With PBEsol+DMFT, we obtain for a neutral In antisite on the Rh site (In(Rh)) in Zr₂Rh₂In [P4/mbm] (30-atom cell) a largest local d moment surviving at long times in the paramagnet of 0.038 Bohr magnetons and a highest instantaneous on-site magnetic moment of the d electrons of 1.216 Bohr magnetons.

With HISS, we obtain for CuAlSeTe [Cc] a calculated smallest valence-to-conduction band gap at the same k-point of 2.680 eV and a hole effective mass (harmonic mean over directions) of 0.380 m₀.

With r2SCAN meta-GGA, we obtain for In substituting for Sn in Cu2ZnSnS4 [P-42c] (1 in 4) a substitutional energy of -0.51 eV.

Calculations on Pb on the In site (Pb(In)) (site 7 of 7) in In₇AsSb₆ [Cm] (1 in 21) with r2SCAN meta-GGA yield a length of lattice vector a of 7.986 Å, a length of lattice vector b of 4.609 Å, a lattice parameter c of 26.46 Å, an average nearest-neighbor distance at the 4-coordinate dopant site of 2.915 Å and a volumetric strain based on volume per atom of 1.010 %.

With r2SCAN+D3(BJ)-ATM, we obtain for YCuSi [P6₃/mmc] a mean atomic volume of 18.4 Å^3/atom. Measurements on it find a volume of 18.49 Å³/atom (diffraction).

Calculations on Nb₂MnRu₃ [P4/mmm] with r2SCAN meta-GGA yield a density of states within about 0.4 eV of the Fermi energy of 0.539 states/eV per atom, a spin polarisation near the Fermi level of 8.14 % and a max. atomic spin moment ms of 3.993 Bohr magnetons.

With HSE06 hybrid DFT, we obtain for Ti substituting for Mn (site 2 of 2) in CrMn3S6 [R-3] (1 in 9) a density of states within about 0.4 eV of the Fermi energy of 0.227 states/eV per atom, a spin polarisation near the Fermi level of 99.91 %, a total spin magnetic moment of the cell of 24 Bohr magnetons and a max. atomic spin moment ms of 4.465 Bohr magnetons.

Calculations on a SrMg₂P₂O₈(101̄1) slab [P3̄] (11.8 Å film) with DFT (PBEsol) yield an ionization potential of 6.44 eV.

Calculations on a sheet of In4S3Se3 [Pm] (2 layers) with HSE06+D3(BJ) (remark: doubtful) yield an electron affinity (EA) of 4.25 eV.

Calculations on a neutral Ni monovacancy (V(Ni)) in BaNi₂Si [P6₃/mmc] (32-atom cell) with LAK yield a density of states within about 0.4 eV of the Fermi energy of 0.646 states/eV per atom.

With r2SCAN meta-GGA, we obtain for Cl substituting for Te in HgTe [F-43m] (1 in 16) (remark: doubtful) a substitutional energy of -0.17 eV.

With r2SCAN meta-GGA, we obtain for a KRhSe₂(101̄0) slab [P3̄m1] (16.5 Å film) a surface energy of 0.50 J m⁻².

Calculations on MnCo₅Ni₄ [Pmmm] with r2SCAN meta-GGA (remark: doubtful) yield a K0 of 195 GPa.

With SevenNet-0 (machine-learned potential), we obtain for an ordered Cd₀.₂Hg₀.₄Zn₀.₄Te(010) slab [R3m] (6.7 Å film) a surface energy of 0.15 J m⁻².

Calculations on Bi on the P site (Bi(P)) in PdWP₂ [P6₃/mmc] (1 in 16) with PET-MAD-S 1.6 (machine-learned potential) yield a substitutional energy of 2.38 eV.

Calculations on the (11-20) surface of Hf2CN4 [P-3m1] (7.0 Å film) with HSE06 hybrid DFT yield a surface energy of 1.38 J m⁻².

With HSE06 hybrid DFT, we obtain for KICl2 [P63/mmc] a calculated smallest valence-to-conduction band gap at the same k-point of 3.197 eV.

Calculations on Na substituting for Ca in Cs2Ca2PAs [P4mm] (1 in 8) with optB88-vdW (remark: doubtful: it includes the strain energy of another functional's geometry) yield a substitutional energy of 2.09 eV.

With r2SCAN meta-GGA, we obtain for an Ag₃Cu₂Al₂(112̄0) slab [R3m] (4.2 Å film) a surface energy of 1.21 J m⁻².

With PET-OMat-S (machine-learned potential), we obtain for a neutral Ni monovacancy (V(Ni)) in Ni₂HfGe₂ [I4/mmm] (25-atom cell, from the pure elements) a formation enthalpy of 0.28 eV.

With HSEsol, we obtain for an IrPt₃(100) slab [P4/nmm] (4.1 Å film) a density of states within about 0.2 eV of the Fermi energy of 1.231 states/eV per atom.

With HSE06+D3(BJ), we obtain for SnPt₄S₇Se₃ [P3m1] a calculated maximum bandgap in the neighbourhood of the Fermi energy of 0.320 eV and a calculated energy gap between occupied and unoccupied states of 0.320 eV.

Calculations on ordered Ta₀.₇₅Nb₀.₂₅NiSi [Pm] with DFT (PBEsol) yield a calculated Eg of 0.00 eV.

With DFT (PBEsol), we obtain for the (110) surface of Ta5Fe [P4/mmm] (6.7 Å film) a WF of 4.70 eV.